Simulation summary

Ir5 Mo1 [Cmmm] / DFT (r2SCAN) / DOS at E_F with SOC 0.68 per eV per atom
Mn1 Sn2 Te4 [C2/m] / r²SCAN+rVV10 / elastic constant C44 17.3 GPa / elastic constant C55 19.5 GPa / elastic constant C66 9.9 GPa / elastic constant C15 -1.8 GPa / elastic constant C25 -1.7 GPa / elastic constant C35 -0.2 GPa
Sc2SeS [R3m] / DFT (r2SCAN) / reflectance dip wavelength 430 nm / dip reflectivity R_dip 18 %
Ag1 Ga2 La3 [P4/mmm] / DFT (r2SCAN) / incompressibility 54 GPa
Mo1 O3 Y1 [Pnma] / r²SCAN+U / conduction-band effective mass along c 0.98 m₀ / electron effective mass m_e* along the b direction 1.2 m₀ / a-axis electron effective mass 1.6 m₀
Ag1 Au1 Pt1 Y1 [F-43m] / DFT (r2SCAN) / imaginary dielectric function ε_2 (interband only) at 0.5 eV 25 / imaginary dielectric function ε_2 (interband only) at 0.75 eV 101 / imaginary dielectric function ε_2 (interband only) at 1 eV 62 / imaginary dielectric function ε_2 (interband only) at 1.25 eV 26 / imaginary dielectric function ε_2 (interband only) at 1.5 eV 13 / imaginary dielectric function ε_2 (interband only) at 2 eV 5.4
BaNi2In5 [Immm] / DFT (r2SCAN) / n(Ba 5p) per atom summed over filled states 5.9 / barium 5p band centre (filled states only, Fermi level at zero) -13.69 eV / n(Ni 3d) per atom summed over filled states 9.0 / nickel 3d band centre (filled states only, Fermi level at zero) -1.65 eV / n(In 5s) per atom summed over filled states 1.2 / indium 5s band centre (filled states only, Fermi level at zero) -5.54 eV
Sc8As4S3 [C2/m] / DFT (r2SCAN) / maximum ρλ over the transport axes 27.0 ×10⁻¹⁶ Ω m²
Ag5 In2 Sn2 [P-1] / DFT (r2SCAN) / E_f 0.06 eV per atom
Bi1 Na3 O4 [P2/c] / hybrid DFT (HSE06) / theoretical band-gap energy 2.59 eV [experiment: band gap 2.61 eV (monoclinic, powder)]
C₉H₁₄O₂ [P2₁] / r²SCAN+rVV10 / elastic constant C44 9.8 GPa / elastic constant C55 7.4 GPa / elastic constant C66 6.8 GPa / elastic constant C15 -1.5 GPa / elastic constant C25 -2.1 GPa / elastic constant C35 -0.7 GPa
As1 C1 Cr3 [Cmcm] / DFT (r2SCAN) / Cr 3d projected DOS at the Fermi level (states/eV per Cr atom) 0.43 / C 2p projected DOS at the Fermi level (states/eV per C atom) 0.089 / As 4s projected DOS at the Fermi level (states/eV per As atom) 0.010 / As 4p projected DOS at the Fermi level (states/eV per As atom) 0.10
Ir2 La2 Ti1 Zr1 [Ibam] / DFT (r2SCAN) / n(Ti 3d) per atom summed over filled states 2.8 / titanium 3d band centre (filled states only, Fermi level at zero) -2.12 eV / n(Ir 5d) per atom summed over filled states 8.0 / iridium 5d band centre (filled states only, Fermi level at zero) -2.99 eV
Mn1 O6 Po1 Sb1 [Cc] / r²SCAN+U / electron band mass 2.00 m₀
Ag1 Pb1 S3 Sb1 [P2₁/c] / r²SCAN+SOC / hole-band spin splitting 0.00 meV / linear-in-k valence-band spin-splitting parameter 0.00 eV Å / energy separation of the spin-split conduction bands 0.00 meV / spin-splitting coefficient α_CB 0.00 eV Å
Ag1 O5 Se2 [Pbcn] / DFT (r2SCAN) / n(Ag 4d) per atom summed over filled states 9.4 / VBM-referenced center of mass of the occupied Ag 4d partial DOS -2.74 eV / n(Se 4p) per atom summed over filled states 2.1 / VBM-referenced center of mass of the occupied Se 4p partial DOS -5.20 eV / n(O 2p) per atom summed over filled states 4.8 / VBM-referenced center of mass of the occupied O 2p partial DOS -3.25 eV